D022 VPt$_3$ in I4/mmm by MS2 => unit cell dimension a 3.832 Å, unit-cell edge length c 7.861 Å; vs expt.: a = 3.861, c = 7.824 Å (diffraction)
RhSb$_3$ in Im$\bar{3}$ by r2SCAN => unit cell dimension a 9.312 Å; vs expt.: a = 9.232 Å (CoAs3 type)
filled skutterudite LaFe$_4$Sb$_{12}$ by vdW-DF3-opt2 => unit cell dimension a 9.137 Å; vs expt.: a = 9.14 Å (powder, X-ray diffraction)
Ba4Au3Ge20 in Pm-3n by BLYP => unit cell dimension a 11.246 Å; vs expt.: a = 10.797 Å (clathrate type I, 298 K)
Bi$_4$GeTe$_7$ in P$\bar{3}$m1 by RPBE (remark: it relaxed far from the starting structure) => unit cell dimension a 4.453 Å, unit-cell edge length c 29.728 Å; vs expt.: a = 4.356, c = 23.928 Å (powder X-ray diffraction)
Bi$_2$Mo$_3$O$_{12}$ in P2$_1$/c by r2SCAN => unit cell dimension a 7.712 Å, unit-cell parameter b 11.462 Å, unit-cell edge length c 11.944 Å, lattice angle β 114.62 °
TlCuSe2 in I-42d by LAK => unit cell dimension a 6.011 Å, unit-cell edge length c 12.109 Å; vs expt.: a = 5.83, c = 11.6 Å (chalcopyrite, 298 K)
HfRh in Pm-3m by AM05 => unit cell dimension a 3.226 Å; vs expt.: a = 3.227 Å (diffraction)
bunsenite (NiO) by PBE+U => unit cell dimension a 4.251 Å; vs expt.: a = 4.168 Å (NaCl type, defective or distorted structure)
CdI2-type FeI$_2$ by r2SCAN0 => unit cell dimension a 4.084 Å, unit-cell edge length c 7.080 Å; vs expt.: a = 4.05, c = 6.76 Å (CdI2 type (C6))
A15 Mo3Ga in Pm-3n by HSEsol => unit cell dimension a 4.883 Å; vs expt.: a = 4.944 Å (A15)
Sc$_3$CrO$_6$ in R$\bar{3}$ by PBEsol => unit cell dimension a 8.729 Å, unit-cell edge length c 10.146 Å; vs expt.: a = 8.82, c = 10.22 Å
Li$_2$ZnGe in F$\bar{4}$3m by optB88-vdW => unit cell dimension a 6.154 Å; vs expt.: a = 6.114 Å (cubic, single crystal, 173 K, single-crystal X-ray diffraction)
hexagonal ReB$_2$ by BLYP => unit cell dimension a 2.946 Å, unit-cell edge length c 7.548 Å; vs expt.: a = 2.899, c = 7.493 Å (synchrotron powder XRD)
cubic Laves phase HoRh$_2$ by LDA => unit cell dimension a 7.346 Å; vs expt.: a = 7.426 Å (C15 Cu2Mg type)
YAB (YAl3(BO3)4) in R32 by HSEsol => unit cell dimension a 9.231 Å, unit-cell edge length c 7.163 Å; vs expt.: a = 9.295, c = 7.243 Å (huntite type, single crystal, X-ray diffraction)